Computed values

GGA-PBEsol run on PdSiS [Pca2_1, No. 29] finished: theoretical band gap = 0.51 eV
HSE12 run on anti-Ruddlesden–Popper Ca4Bi2O finished: theoretical band gap = 1.73 eV
HSE06 hybrid DFT run on Zr2CoPtCu2Al2 [P-4m2, No. 115] finished: theoretical band gap = 0.00 eV
HSE06 hybrid DFT run on In2Ga3P5 [Imm2, No. 44], (100) biaxial strain, ε = -0.8% finished: theoretical band gap = 2.04 eV [experiment: Ga0.6In0.4P (alloy, F-43m): band gap 1.85 eV (approximate, 30-35 nm film made by In ion implantation into GaP(111) and annealing)]
GGA-PBEsol run on Hf4IrZn3 [Pmmm] finished: theoretical band gap = 0.00 eV
MS2 run on Cs2SiH6 [Fm-3m, No. 225], uniaxial ε_[001] = +2%, ε_⊥ = 0 finished: theoretical band gap = 2.95 eV
evGW0@r2SCAN run on Sn4CdSe2Te3 [R3m] finished: theoretical band gap = 0.20 eV
GGA-PBEsol run on CoFe [C2/m, No. 12], (001) biaxial strain, ε = +1.5% finished: theoretical band gap = 0.00 eV [experiment: unstrained CoFe (phase not stated): band gap 0 eV (metallic, no gap)]
HSE06 hybrid DFT run on MgSnPAs [I2_12_12_1, No. 24] finished: theoretical band gap = 1.71 eV
r2SCAN meta-GGA run on VPO5 [P4/nmm, No. 129], input structure in space group P4/n finished: theoretical band gap = 1.74 eV
HSE12s run on CsMnFeCl6 [P312, No. 149] (remark: not the ground state) finished: theoretical band gap = 3.17 eV
r2SCAN+rVV10 run on Ba6MgPbO2 [Fm-3m], +2% biaxial strain in the (001) plane, other dimensions held finished: theoretical band gap = 0.00 eV
HSE06 hybrid DFT run on CaAgTeF [P4/nmm], +1% uniaxial strain along [001], other dimensions held finished: theoretical band gap = 2.11 eV
HSE06 hybrid DFT run on monoclinic W18O49, +1.5% (001) biaxial strain, out-of-plane dimension fixed (remark: doubtful: the cell isn't fully relaxed) finished: theoretical band gap = 0.00 eV
DD-r2SCANH run on Rb2MgCl2Br2 [I4/mmm, No. 139] finished: theoretical band gap = 7.51 eV
HSE12 run on Sc4GaN5 [I-4m2, No. 119], using the In4GaN5 cell parameters finished: theoretical band gap = 3.71 eV
v2-sregTM run on Pt2CuAl [P2/m], +2% uniaxial strain along [001], other dimensions held finished: theoretical band gap = 0.00 eV
HSE06 hybrid DFT run on Cu5Co6Ga [Cmmm, No. 65] (remark: doubtful: it relaxed to a cell whose proportions differ from the given one's by over 8%) finished: theoretical band gap = 0.00 eV
r2SCAN meta-GGA run on Sr2RuRhO6 [R-3, No. 148] finished: theoretical band gap = 0.15 eV
HSE06+D3 run on GeH3Br [Cmc2_1, No. 36] finished: theoretical band gap = 5.39 eV
HSE06 hybrid DFT run on HfTiPd2Ge4 [P4mm] finished: theoretical band gap = 0.00 eV
r2SCAN meta-GGA run on Ta2Ir5RuGe4 [I4/mmm], +2.4% biaxial strain in the (001) plane finished: theoretical band gap = 0.00 eV
HSE06+D3 run on SO3 [Ama2] finished: theoretical band gap = 7.00 eV
N12 run on 2H-NbS2 [P6_3/mmc, No. 194], (0001) biaxial strain, ε = +0.75% finished: theoretical band gap = 0.00 eV [experiment: unstrained NbS2 (P63/mmc): band gap 0 eV (a metal, no gap)]